According to r2SCAN, Ge incorporated on the As sublattice (site 1 of 2) in Ba8AgAs5 (barium silver arsenide) [I-4, #82] (20% Ge) has a lattice constant a of 10.06 Å, a c lattice constant of 10.09 Å, an average bond length at the dopant site (8 nearest neighbors) of 3.475 Å and a lattice volume change on a per-atom basis of 0.882 %.
According to MACE-MPA-0 (machine-learned potential), Sc2AsSe [R-3m, #166] has a G_VRH of 51.01 GPa, a Hill-averaged Young's modulus of 123.6 GPa, a stiffness matrix element C11 of 137.5 GPa, a stiffness matrix element C12 of 34.93 GPa, a stiffness matrix element C13 of 45.04 GPa and a stiffness matrix element C33 of 119.0 GPa.
At the HSE06 level, Mn2Pd3Ag5Au intermetallic [Cm, #8] (remark: doubtful: it includes the strain energy of another functional's geometry) shows an energy relative to the composition-weighted average of Mn2Pd3Au6 and Mn2Pd3Ag6 in their C2/m forms of -3.624 meV per atom.
At the HSE06 level, a neutral Se vacancy (site 2 of 2) in KBiSe2 [R3m] (28-atom cell) shows a theoretical largest gap near EF of 1.241 eV and a theoretical energy gap between occupied and unoccupied states of 1.241 eV. Experiment gives undoped KBiSe2 (R-3m) a band gap of 1.09 eV (powder, diffuse reflectance).
At the PBEsol level, LaZrCu intermetallic [Cmcm, #63] shows a density of states within about 0.2 eV of the Fermi energy of 1.006 states/eV per atom.
According to r2SCAN+D3(BJ)-ATM+SOC, YAuSi (yttrium gold silicide) [P63mc, #186] (remark: doubtful) has a theoretical band gap of 0.00 eV.
At the HSE06+D3(BJ) level, Hf2TaS4Se2 [C2/m, #12] shows a density of states within about 0.2 eV of the Fermi energy of 0.263 states/eV per atom.
At the HISS level, the (100) surface of Y2ScGe2 [P4/mbm] (14.5 Å film) shows a WF of 3.11 eV.
According to HSE06, the (110) facet of Mg5HfAg4 intermetallic [P4/mmm, #123] (4.5 Å film) has a WF of 3.63 eV.
At the rVV10 level, a neutral Zr antisite on the Hf site in HfZrSSe3 [P-3m1, #164] (48-atom cell, from the pure elements) shows an E_f of -0.08 eV.
According to mBEEF, P substituting for Zn in ZnN6 [C2] (12.5% P) has a total spin moment per cell of 1 Bohr magnetons and a largest atomic spin magnetic moment of 0.333 Bohr magnetons.
According to PET-OMat-S (machine-learned potential), Sc3Rh4Cu intermetallic [R-3m, #166] has an E_f of -0.77 eV atom⁻¹.
According to HSE06, a neutral Mg interstitial in BaMg9Al3 [P-1] (26-atom cell) has a density of states within about 0.4 eV of the Fermi energy of 0.328 states/eV per atom.
According to MACE-MPA-0 (machine-learned potential), a neutral O vacancy (site 4 of 12) in CdGa5Al5O16 (cadmium gallium aluminum oxide) [Cm, #8] (27-atom cell, from the pure elements) has an E_f of 5.87 eV.
According to r2SCAN+SOC, TaNb2Mo5C8 (tantalum niobium molybdenum carbide) [Pm, #6] (remark: doubtful: it includes the strain energy of another functional's geometry) has an E_f of -0.24 eV atom⁻¹.
At the HSE06 level, the (110) facet of ScCrO4 (scandium chromium oxide) [I41/amd, #141] (4.8 Å film) shows a magnetization M of 0.17 μ_B/atom.